When orthorhombic Ca2PtZn (space group #38) (+0.8% uniaxial strain along [010]) is calculated with DFT-PBE, the a-axis length is 4.344 Å, the length of lattice vector b is 4.261 Å, the length of lattice vector c is 10.78 Å, the theoretical density is 5.671 g/cc, the avg. NN distance rNN is 2.823 Å and the shortest Zn nearest-neighbour distance is 2.570 Å.

We ran DFT-PBEsol on rhombohedral BiInNi2O6 (space group #146) and found that its a-axis length is 5.319 Å, its length of lattice vector c is 13.15 Å, its theoretical density is 8.305 g/cc and its avg. NN distance rNN is 1.995 Å.

We ran DFT-PBEsol on tetragonal Sc6GaC2Bi (space group #123) (+1% uniaxial strain along [001]) and found that its a-axis length is 4.469 Å, its length of lattice vector c is 9.016 Å, its theoretical density is 5.280 g/cc, its avg. NN distance rNN is 2.419 Å, its shortest Sc nearest-neighbour distance is 2.237 Å and its d_max from Sc to its first coordination shell is 2.258 Å.

We ran DFT-PBE on monoclinic GeSi2N4 (space group #6) (at 10 GPa) and found that its a-axis length is 7.677 Å, its length of lattice vector b is 2.948 Å, its length of lattice vector c is 7.707 Å, its theoretical density is 4.052 g/cc, its avg. NN distance rNN is 1.741 Å and its shortest Si nearest-neighbour distance is 1.707 Å.

When rhombohedral Li3Fe3PdO8 (space group #166) is calculated with DFT-r2SCAN, the a-axis length is 5.928 Å, the length of lattice vector c is 14.49 Å, the theoretical density is 4.777 g/cc, the avg. NN distance rNN is 2.044 Å, the shortest Li nearest-neighbour distance is 2.151 Å and the d_max from Li to its first coordination shell is 2.153 Å.

When rhombohedral Ti2SiN (space group #166) is calculated with DFT-r2SCAN, the a-axis length is 2.985 Å, the length of lattice vector c is 19.53 Å, the theoretical density is 4.557 g/cc, the avg. NN distance rNN is 2.236 Å, the shortest Si nearest-neighbour distance is 2.712 Å and the d_max from Si to its first coordination shell is 2.985 Å.

Measurements on unstrained Cu2ZnGeTe4 (stannite, I-42m) find a density of 6.067 g/cm³ (300 K, X-ray). Measurements on unstrained Cu2ZnGeTe4 (I-42m) find a = 5.999, c = 11.918 Å (powder X-ray diffraction). When stannite Cu2ZnGeTe4 (-0.5% biaxial strain in the (001) plane) is calculated with DFT-r2SCAN, the a-axis length is 5.995 Å, the length of lattice vector c is 12.05 Å, the theoretical density is 5.945 g/cc, the avg. NN distance rNN is 2.576 Å, the shortest Zn nearest-neighbour distance is 2.662 Å and the d_max from Zn to its first coordination shell is 2.662 Å.

We ran DFT-PBE on monoclinic MoTa2VO8 (space group #8) (+0.5% biaxial strain in the (001) plane) and found that its a-axis length is 12.33 Å, its length of lattice vector b is 4.031 Å, its length of lattice vector c is 6.701 Å, its theoretical density is 6.626 g/cc, its avg. NN distance rNN is 1.929 Å and its shortest Mo nearest-neighbour distance is 1.777 Å.

When orthorhombic ordered Zr0.75Ti0.25Se2 (space group #25) is calculated with PBE+D3(BJ), the a-axis length is 3.683 Å, the length of lattice vector b is 10.62 Å, the length of lattice vector c is 7.654 Å, the theoretical density is 5.288 g/cc and the avg. NN distance rNN is 2.563 Å.

When orthorhombic ordered TlCl0.5I0.5 (space group #38) is calculated with rVV10, the a-axis length is 5.040 Å, the length of lattice vector b is 4.540 Å, the length of lattice vector c is 12.52 Å, the theoretical density is 6.622 g/cc and the avg. NN distance rNN is 3.162 Å.

When tetragonal CuSnO2 (space group #129) is calculated with rev-vdW-DF2, the a-axis length is 3.825 Å, the length of lattice vector c is 8.050 Å, the theoretical density is 6.043 g/cc and the avg. NN distance rNN is 2.024 Å.

When tetragonal GdRu4Ga8 (space group #139) (+3% biaxial strain in the (001) plane) is calculated with DFT-PBEsol, the a-axis length is 8.800 Å, the length of lattice vector c is 5.326 Å, the theoretical density is 9.013 g/cc, the avg. NN distance rNN is 2.656 Å, the shortest Ru nearest-neighbour distance is 2.586 Å and the d_max from Ru to its first coordination shell is 2.702 Å.

Experimentally, BaTiO3 (Amm2) has a = 3.99, b = 5.669, c = 5.682 Å (diffraction, on the paper's own axes). Experimentally, BaTiO3 (P4mm) at ambient pressure has a density of 6 g/cm³ (300 K). When orthorhombic barium titanate (space group #38) (at 2.5 GPa) is calculated with DFT-PBEsol, the a-axis length is 3.944 Å, the length of lattice vector b is 5.614 Å, the length of lattice vector c is 5.624 Å, the theoretical density is 6.221 g/cc, the avg. NN distance rNN is 2.076 Å and the shortest Ba nearest-neighbour distance is 2.748 Å.

When trigonal ordered W0.5Mo0.5S1.5Se0.5 (space group #156) (-1.5% biaxial strain in the (0001) plane) is calculated with PBE+D3(BJ), the a-axis length is 3.133 Å, the length of lattice vector c is 12.34 Å, the theoretical density is 7.203 g/cc, the avg. NN distance rNN is 2.416 Å, the shortest W nearest-neighbour distance is 2.403 Å and the d_max from W to its first coordination shell is 2.404 Å.

We ran PBE+U on orthorhombic RbAgNiF5 (space group #74) and found that its a-axis length is 6.259 Å, its length of lattice vector b is 7.597 Å and its length of lattice vector c is 11.18 Å.

When trigonal Ge2VSbTe5 (space group #156) is calculated with rev-vdW-DF2, the a-axis length is 4.159 Å, the length of lattice vector c is 16.68 Å, the theoretical density is 6.353 g/cc, the avg. NN distance rNN is 2.876 Å, the shortest Te nearest-neighbour distance is 2.763 Å and the d_max from Te to its first coordination shell is 3.088 Å.